Q: What does r²SCAN give for AlO(OH) (Pmn21)?
A: The shear elastic modulus is 147 GPa and the E-modulus is 344 GPa.
Experimentally, it has a shear modulus of 145.2 GPa (single crystal, Brillouin scattering).

Task: estimate the r2SCAN+rVV10 result for AlPO3 (#148).
Answer: shear elastic modulus 42 GPa and E-modulus 103 GPa